HSE06 predicts that Cu2HgGeSeS3 (Cm) has a calculated minimum vertical gap between the valence and conduction bands of 1.02 eV, a ρ of 5.70 g/cm^3 and a decomposition energy (negative if stable) of 12 meV atom⁻¹. HSE06 predicts that beta-tantalum oxynitride has a calculated minimum vertical gap between the valence and conduction bands of 3.31 eV. In experiments on TaON (P21/c), the smallest direct gap is 2.67 eV (powder, optical). r²SCAN0 gives La3In5O12 (Ia-3d) a calculated minimum vertical gap between the valence and conduction bands of 4.84 eV, a calculated band gap with SOC of 4.83 eV, a ρ of 6.69 g/cm^3 and a decomposition energy (negative if stable) of 47 meV atom⁻¹. HSE06 gives K2PdO2 (Immm) a calculated minimum vertical gap between the valence and conduction bands of 3.51 eV. HSE06 gives ordered WTe0.5S1.5 (P3m1) a calculated minimum vertical gap between the valence and conduction bands of 1.44 eV. r²SCAN+U gives AgCr3O8 (C2/m) a calculated minimum vertical gap between the valence and conduction bands of 1.40 eV. HSE06 gives BiGaTeO6 (P-31c) a calculated minimum vertical gap between the valence and conduction bands of 4.02 eV, a calculated band gap with SOC of 3.11 eV, a ρ of 7.23 g/cm^3 and a decomposition energy (negative if stable) of -35 meV atom⁻¹. Experimentally, BiGaTeO6 (P312) has a band gap of 3.49 eV (298 K, UV-vis diffuse reflectance). HSE06 gives Hg2Cd3SeS4 (I-4m2) a calculated minimum vertical gap between the valence and conduction bands of 1.04 eV. HSE06 gives ZnMnGa4S8 (P-4) a calculated minimum vertical gap between the valence and conduction bands of 3.48 eV and a calculated band gap with SOC of 3.48 eV. HSE06 predicts that calcium tellurite (P21) has a calculated minimum vertical gap between the valence and conduction bands of 4.42 eV. HSE06 predicts that arsenopyrite-type RuSbTe has a calculated minimum vertical gap between the valence and conduction bands of 1.58 eV. Experiment gives RuSbTe (P21/c) a band gap of 0.5 eV. r2SCAN gives LuTa3O9 (P21) (NSP calculation) a calculated minimum vertical gap between the valence and conduction bands of 4.10 eV.